DFT results

compound; space group; system; functional; remark; result; measured
B2 nickel monoaluminide; -; +1.5% shear strain between [110] and [001]; EAM (force field); without LO-TO splitting; top zone-centre optical mode 333 cm⁻¹; -
Ca2RhZn3; R-3m; -; PET-MAD-S 1.6 (machine-learned potential); -; bulk elastic modulus 70 GPa; -
cubic potassium lithium sulphate; #216; -; vdW-DF2; -; average volume per atom 16 Å³ per atom; KLiSO4 (P63): volume = 14.12 Å³/atom (diffraction)
rhombohedral cadmium(II) selenide; #160; -; PBEsol; -; average volume per atom 28 Å³ per atom; CdSe (P63mc): volume = 28.05 Å³/atom (diffraction)